Crystal & Space group & Case & Method & Remark & Result & measured \\
\hline
Al2 Na2 Po1 Te3 & Fmm2 & - & vdW-DF-C09 & - & E$_{mix}$ (ref. NaAlPo$_2$ and NaAlTe$_2$, both I4/mcm) 2.648 meV atom⁻¹ & - \\
BaTaNO2 & P4mm & - & DFT (PBEsol) & doubtful & static k value 47.4 & BaTaNO2 (alloy, Pm-3m): static permittivity = 220 (film, low-frequency dielectric measurement) \\
Au2 Mg1 S1 Se3 Sn1 & Cm & - & hybrid DFT (HSE06) & - & formation energy -0.46 eV atom⁻¹ & - \\
Al2 P1 Sb1 & Pmc2$_1$ & under uniaxial strain of +2.4% in the [001] direction, other dimensions fixed & DFT (PBEsol) & doubtful & static k value 12.6 & - \\
HfPbO4 & I-4m2 & on the lattice of HfSnO4 & DFT (r2SCAN) & - & theoretical bandgap energy 2.31 eV & - \\
GeSe2 & I4/mcm & on the lattice of PbSe2 & DFT (PBEsol) & - & mean density of states in a window of roughly ±0.2 eV centred on E$_F$ 0.118 states/eV per atom & - \\
cesium bismuth bromide & P$\bar{3}$m1 & -3% (0001) biaxial strain & DD-r2SCANH & - & theoretical bandgap energy 4.35 eV & unstrained Cs3Bi2Br9 (P-3m1): band gap = 2.5 eV \\
Al2BP3 & P3m1 & -1.5% biaxial strain in the (0001) plane, other dimensions held & hybrid DFT (HSE06) & - & theoretical min. direct gap 2.267 eV & - \\
HfZrPtSe6 & P3m1 & - & mBEEF & - & theoretical bandgap energy 0.35 eV & - \\
N2 Sr1 Zr1 & R$\bar{3}$m & - & DFT (PBEsol) & without LO-TO splitting & highest optical phonon frequency at Γ 586 cm⁻¹ & - \\
Bi1 Na2 Se4 Y1 & P2/m & - & PET-MAD-S 1.6 (machine-learned potential) & - & formation energy -1.42 eV atom⁻¹ & - \\
Hg2 Se1 Te3 Zn2 & Pmm2 & - & MS2 & doubtful: it includes the strain energy of another functional's geometry & formation energy -0.30 eV atom⁻¹ & - \\
Al5 As1 P1 Sb3 & Imm2 & - & PET-OMAD-S (machine-learned potential) & - & bulk modulus B 59 GPa & - \\
CuAgB2O4 & C2 & - & AFQMC & - & E$_{coh}$ per atom 5.334 eV atom⁻¹ & - \\
Ga4 Ge2 Se1 Te1 & I$\bar{4}$ & - & DFT (PBEsol) & - & mean atomic volume 24.9 Å³/atom & - \\
MgGeN2 & R-3m & +3% biaxial strain in the (10-10) plane, other dimensions held & PET-OMAD-S (machine-learned potential) & - & energy relative to the unstrained structure 24.55 meV atom⁻¹; mean biaxial stress (tension positive) 12.96 GPa & - \\